1. ordered CdSe₀.₅Te₀.₅ in #160, (0001) in-plane biaxial strain of +1.5%: Stillinger-Weber (force field) lowest optical phonon at the zone centre (negative if imaginary) 62.30 cm⁻¹
2. cubic GaN, +2.4% [001] uniaxial strain, lateral dimensions fixed: GFN1-xTB (tight binding) lowest optical phonon at the zone centre (negative if imaginary) 393.6 cm⁻¹
3. L12 TiPt₃ in #221: DFT-PBE lowest optical phonon at the zone centre (negative if imaginary) 98.24 cm⁻¹
4. ZrSiO4 in F-43m: DFT-PBEsol lowest optical phonon at the zone centre (negative if imaginary) 49.05 cm⁻¹, mean electronic relative permittivity 2.317, long-wavelength refractive index (mean over directions) 1.522, birefringence (extraordinary less ordinary index) 0.000 [experiment: ZrSiO4 (zircon, I41/amd): electronic permittivity 3.84 (above 10^12 Hz), refractive index 1.93 (at 589 nm, single value listed), size of the birefringence 0.059 (high-type zircon)]
5. 2H-WSe2 in P63/mmc, -0.75% biaxial strain in the (0001) plane: PET-MAD-S 1.6+D3(BJ) (machine-learned potential) lowest optical phonon at the zone centre (negative if imaginary) 13.72 cm⁻¹
6. WS₂ in #194, uniaxially strained by -0.75% along [1-100]: PBE+D3(BJ) lowest optical phonon at the zone centre (negative if imaginary) 30.11 cm⁻¹, mean electronic relative permittivity 11.59, long-wavelength refractive index (mean over directions) 3.404 [experiment: unstrained WS2 (3R, R3m): electronic permittivity 6.8 (along c, from reflectance at 0.83 um, at liquid-nitrogen temperature); unstrained WS2 (layered, uniaxial, P63/mmc): refractive index 2.44 (at 1550 nm, along c, spectroscopic ellipsometry)]
7. YScInN₃ in #44: DFT-PBEsol lowest optical phonon at the zone centre (negative if imaginary) 119.1 cm⁻¹, mean electronic relative permittivity 9.530, long-wavelength refractive index (mean over directions) 3.087
8. B₃P₂As in #8: GFN1-xTB (tight binding) lowest optical phonon at the zone centre (negative if imaginary) 137.4 cm⁻¹
9. Sn2PbSi in Pmm2: PET-OMat-S (machine-learned potential) lowest optical phonon at the zone centre (negative if imaginary) 33.85 cm⁻¹
10. MgHgNF in #156: DFT-PBE lowest optical phonon at the zone centre (negative if imaginary) 33.82 cm⁻¹
11. LuGaO3 in P63/mmc: DFT-PBEsol lowest optical phonon at the zone centre (negative if imaginary) 73.53 cm⁻¹
12. C, nanosheet, +4% in-plane uniaxial strain perpendicular to the shortest lattice vector, other dimensions fixed: GFN1-xTB (tight binding) lowest optical phonon at the zone centre (negative if imaginary) 785.7 cm⁻¹
13. ordered ZnS₀.₅Se₀.₅ in #156, (0001) in-plane biaxial strain of +2%: DFT-PBE lowest optical phonon at the zone centre (negative if imaginary) 61.00 cm⁻¹
14. Ca₃LaGe₈ in #115: PET-OMAD-S (machine-learned potential) lowest optical phonon at the zone centre (negative if imaginary) -47.62 cm⁻¹
15. CoCuSi2 in Pmc21: DFT-PBEsol lowest optical phonon at the zone centre (negative if imaginary) 153.7 cm⁻¹
16. SrTiO₃ in #99: DFT-PBEsol lowest optical phonon at the zone centre (negative if imaginary) -28.23 cm⁻¹, mean electronic relative permittivity 6.250, long-wavelength refractive index (mean over directions) 2.500, birefringence (extraordinary less ordinary index) -0.036 [experiment: SrTiO3 (cubic perovskite, Pm-3m): electronic permittivity 5.1 (single crystal, ellipsometry); SrTiO3 (cubic, Pm-3m): refractive index 2.409 (at 589 nm, synthetic); SrTiO3 (phase not stated): size of the birefringence 0.001 (single crystal, 99% 18O-substituted, ferroelectric, approximate low-temperature maximum, zero field, rotating analyzer)]